First-principles data

formula & space group & system & method & remark & result & lab value \\
\hline
Ga3AlP2As2 & Cm & (010) surface, 5.9 Å film & r²SCAN & - & ionization potential 5.49 eV & - \\
monoclinic ordered W$_{0.6}$Mo$_{0.4}$N & Cm, no. 8 & B$_\text{i}^{0}$, 30-atom cell, chemical potentials of the pure elements & DFT-LDA & doubtful: it includes the strain energy of another functional's geometry & defect formation energy 2.17 eV & - \\
orthorhombic ordered PdSi$_{0.5}$Ge$_{0.5}$ & Pmc2$_1$, no. 26 & - & PET-MAD-S 1.6 (machine-learned potential) & - & bulk modulus 133 GPa & - \\
orthorhombic Ca$_3$SiO & Imma, no. 74 & - & HSEsol & - & calculated band gap 0.56 eV & band gap = 0.87 eV (powder, diffuse reflectance) \\
Ga3P2Sb & P3m1 & - & HSE & - & calculated band gap 0.62 eV & Ga3P2Sb (alloy, F-43m): band gap = 1.7 eV (film, spectroscopic ellipsometry) \\
orthorhombic CuAgO & Cmme, no. 67 & - & r²SCAN & - & volume 15.1 Å³ per atom & - \\
hexagonal In$_3$Sr(0001) surface & P6$_3$/mmc, no. 194 & thickness t = 7.5 Å & WC & doubtful: it includes the strain energy of another functional's geometry & surface energy 0.58 J/m² & - \\
tetragonal CdTeMoO$_6$ & P$\bar{4}$2$_1$m, no. 113 & 2D sheet, 1L & PBE+D3(BJ) & - & mean electron mass 1.11 electron masses & - \\
trigonal Mg$_2$Zn$_2$S$_3$Se(11$\bar{2}$0) surface & P3m1, no. 156 & thickness t = 3.9 Å & PBE0@PBE & - & electron affinity 2.71 eV & - \\
orthorhombic indium(I) chloride (InCl) & Cmcm, no. 63 & (001) slab, thickness t = 11.3 Å & GGA-PBE & - & surface energy 0.11 J/m² & - \\
rutile titanium dioxide(100) surface & - & thickness t = 9.3 Å & GGA-PBE & - & ionization potential 7.67 eV & TiO2 (P42/mnm): ionisation energy = 8 eV ((110) face) \\
delta-WN & P-6m2 & (11-20) surface, 8.6 Å film & GGA-PBEsol & doubtful: it includes the strain energy of another functional's geometry & surface energy 2.08 J/m² & - \\
monoclinic Mg$_3$Al$_2$Cd$_2$ & Cm, no. 8 & - & optB86b-vdW & doubtful: it includes the strain energy of another functional's geometry & energy of mixing from Mg3Al4 and Mg3Cd4 in the C2/m structure 32.71 meV/atom & - \\
orthorhombic WFeCo$_2$P$_2$(100) surface & Pmn2$_1$, no. 31 & thickness t = 3.6 Å & GGA-PBEsol & - & net moment 0.45 μB per atom & - \\
trigonal In$_3$NPAs & P3m1, no. 156 & - & r²SCAN & - & density of states within about 0.2 eV of the Fermi level 0.093 states/eV per atom & - \\
NiAl & C2/m & - & r2SCAN+rVV10 & - & density of states within about 0.2 eV of the Fermi level 0.491 states/eV per atom & - \\